Calculated properties

Calculations on VTa3N4 (P-6m2) with GGA-PBEsol yield an elastic stiffness c44 of 247.0 GPa, a polycrystalline Poisson's ratio ν (Hill average) of 0.211, a polycrystalline longitudinal elastic wave velocity vl of 7.207 km/s, an aggregate shear-wave velocity VS of 4.359 km/s and a Debye characteristic temperature from elastic data of 663.2 K. Calculations on MgPb2S2Se (I4/mmm) with PET-OMAD-S (machine-learned potential) yield an elastic stiffness c44 of 3.50 GPa and a polycrystalline Poisson's ratio ν (Hill average) of 0.355. With GGA-PBEsol, we obtain for InBAs2 (P-4m2) an elastic stiffness c44 of 53.75 GPa, a polycrystalline Poisson's ratio ν (Hill average) of 0.278, an empirically estimated Vickers hardness of 6.497 GPa, a polycrystalline longitudinal elastic wave velocity vl of 4.957 km/s, an aggregate shear-wave velocity VS of 2.748 km/s and a Debye characteristic temperature from elastic data of 335.4 K. Calculations on tetragonal GeO2 with PET-OMAD-S (machine-learned potential) yield an elastic stiffness c44 of 145.6 GPa, a highest Gamma-point phonon wavenumber of the calculated cell of 809.6 cm^-1, a polycrystalline Poisson's ratio ν (Hill average) of 0.263, a polycrystalline longitudinal elastic wave velocity vl of 8.050 km/s, an aggregate shear-wave velocity VS of 4.563 km/s and a Debye characteristic temperature from elastic data of 715.2 K. Measurements on it find a C44 of 161.5 GPa (single crystal, ultrasonics), a Poisson's ratio of 0.256 (rutile, 293 K, Hill average of single-crystal elastic constants, ultrasonic pulse), a longitudinal speed of sound of 8.56 km/s (rutile, 293 K, Hill average of single-crystal elastic constants, ultrasonic pulse), a transverse speed of sound of 4.9 km/s (rutile, 298 K) and a Debye temperature of 773.3 K (rutile, 293 K, from elastic constants, Hill average of single-crystal elastic constants, ultrasonic pulse). Calculations on cadmium thiogallate (CdGa2S4) (external pressure of 3 GPa) with PET-OMAD-S (machine-learned potential) yield an elastic stiffness c44 of 37.03 GPa, a polycrystalline Poisson's ratio ν (Hill average) of 0.304, a polycrystalline longitudinal elastic wave velocity vl of 4.399 km/s, an aggregate shear-wave velocity VS of 2.335 km/s and a Debye characteristic temperature from elastic data of 282.6 K. In the lab, CdGa2S4 (phase not stated) at ambient pressure shows a Debye temperature of 394 K (100 K, calorimetric, effective value from heat capacity at the stated temperature). With GGA-PBE, we obtain for fcc Pd (external pressure of 8 GPa) an elastic stiffness c44 of 79.33 GPa, a polycrystalline Poisson's ratio ν (Hill average) of 0.384, a polycrystalline longitudinal elastic wave velocity vl of 4.865 km/s, an aggregate shear-wave velocity VS of 2.112 km/s and a Debye characteristic temperature from elastic data of 289.6 K. When Pd (Fm-3m) at ambient pressure is measured, the C44 is 71.2 GPa (single crystal), the Poisson's ratio is 0.39 (296 K, annealed) and the Debye temperature is 274 K (bulk value). When Pd (fcc, Fm-3m) at ambient pressure is measured, the longitudinal speed of sound is 4540 m/s (293 K) and the transverse speed of sound is 1900 m/s. Calculations on CdHgZnTe3 (P3m1) with GGA-PBEsol yield an elastic stiffness c44 of 14.29 GPa, a polycrystalline Poisson's ratio ν (Hill average) of 0.335, a polycrystalline longitudinal elastic wave velocity vl of 3.158 km/s, an aggregate shear-wave velocity VS of 1.572 km/s and a Debye characteristic temperature from elastic data of 165.1 K. With PET-OMAD-S (machine-learned potential), we obtain for Zn2STe (P3m1) an elastic stiffness c44 of 19.78 GPa, a polycrystalline Poisson's ratio ν (Hill average) of 0.307, a polycrystalline longitudinal elastic wave velocity vl of 4.272 km/s, an aggregate shear-wave velocity VS of 2.255 km/s and a Debye characteristic temperature from elastic data of 262.0 K. Calculations on ε-HfH2 with PET-OMAD-S (machine-learned potential) yield an elastic stiffness c44 of 37.90 GPa, a highest Gamma-point phonon wavenumber of the calculated cell of 1359 cm^-1, a polycrystalline Poisson's ratio ν (Hill average) of 0.407, a polycrystalline longitudinal elastic wave velocity vl of 4.076 km/s, an aggregate shear-wave velocity VS of 1.615 km/s and a Debye characteristic temperature from elastic data of 267.2 K. Calculations on delafossite CuAlO2 (R-3m) with PET-OMAD-S (machine-learned potential) yield an elastic stiffness c44 of 33.41 GPa, a polycrystalline Poisson's ratio ν (Hill average) of 0.313, a polycrystalline longitudinal elastic wave velocity vl of 7.415 km/s, an aggregate shear-wave velocity VS of 3.866 km/s and a Debye characteristic temperature from elastic data of 599.4 K. With GGA-PBEsol, we obtain for YAu (Pm-3m) (same cell size and shape as YCu) an elastic stiffness c44 of 56.10 GPa, an isotropically averaged Drude plasma energy of 5.966 eV, a ρ × λ (directional average) of 9.763 10⁻¹⁶ Ω m², a polycrystalline Poisson's ratio ν (Hill average) of 0.377, a polycrystalline longitudinal elastic wave velocity vl of 4.153 km/s and an aggregate shear-wave velocity VS of 1.845 km/s. With PET-OMAD-S (machine-learned potential), we obtain for ordered Sn0.25Si0.75 (R3m) an elastic stiffness c44 of 30.28 GPa, a polycrystalline Poisson's ratio ν (Hill average) of 0.287, an empirically estimated Vickers hardness of 5.202 GPa, a polycrystalline longitudinal elastic wave velocity vl of 5.648 km/s, an aggregate shear-wave velocity VS of 3.084 km/s and a Debye characteristic temperature from elastic data of 358.7 K.